Calculated properties

BrGePPb (space group Pmn2₁), under biaxial strain of +2% in the (010) plane
functional: HSE06@PBE
computed band gap: 1.1 eV

ordered Hf₀.₆Zr₀.₄C (space group C2/m), +1.6% [001] uniaxial strain, lateral dimensions fixed
functional: DFT-PBE
computed band gap: 0.0 eV

bismuth(III) sulfide (space group R3̄m)
functional: PBEsol+D3(BJ)
computed band gap: 0.3 eV
expt.: Bi2S3 (Pnma): band gap = 1.3 eV (direct)

rock-salt potassium chloride (space group Fm3̄m)
functional: r2SCAN+rVV10
computed band gap: 5.8 eV
expt.: band gap = 8.4 eV (direct)

Ge2Sn3SiN8 (space group Pm), +0.75% biaxial strain in the (100) plane
functional: DFT-r2SCAN
computed band gap: 1.4 eV

ilmenite LN, under biaxial strain of +2.4% in the (0001) plane
functional: HSE06@PBE
computed band gap: 5.8 eV
expt.: unstrained LiNbO3 (R3c): band gap = 4.09 eV (UV absorption edge)

tetragonal BaTiO3 (space group P4mm)
functional: GW (G₀W₀@PBE)
computed band gap: 3.3 eV
expt.: band gap = 3.4 eV (bulk)

strontium stannate (space group P3m1), lattice fixed to that of SrCeO₃
functional: DFT-PBE
computed band gap: 0.0 eV
expt.: unstrained SrSnO3 (Pnma): band gap = 4.0 eV (approximate value)